gittinsite (CaZrSi2O7): theory against experiment

### Volume
| source | value | notes |
|---|---|---|
| HSEsol | 12.18 Å³/atom | calculated |
| HSE06 | 12.42 Å³/atom | calculated |
| r2SCAN | 12.42 Å³/atom | calculated |
| r2SCAN+D3(BJ) | 12.32 Å³/atom | calculated |
| PBE | 12.74 Å³/atom | calculated |
| LDA | 12.01 Å³/atom | calculated |
| SevenNet-0+D3(BJ) (machine-learned potential) | 12.61 Å³/atom | calculated |
| MACE-MPA-0 (machine-learned potential) | 12.88 Å³/atom | calculated |
| r2SCAN+rVV10 | 12.33 Å³/atom | calculated |
| PBEsol | 12.38 Å³/atom | calculated |
| rigid-ion Morse (force field) | 12.6 Å³/atom | calculated |
| lab | 12.38 Å³/atom | diffraction |

### Density
| source | value | notes |
|---|---|---|
| PBE | 3.55 g/cm³ | calculated |
| r2SCAN | 3.64 g/cm³ | calculated |
| r2SCAN+rVV10 | 3.67 g/cm³ | calculated |
| PBEsol | 3.65 g/cm³ | calculated |
| HSE06 | 3.632 g/cm³ | calculated |
| HSEsol | 3.71 g/cm³ | calculated |
| lab | 3.62 g/cm³ | gittinsite, calculated from X-ray cell |
| lab | 3.63 g/cm³ | gittinsite |
| lab | 3.624 g/cm³ | gittinsite, calculated from cell, X-ray |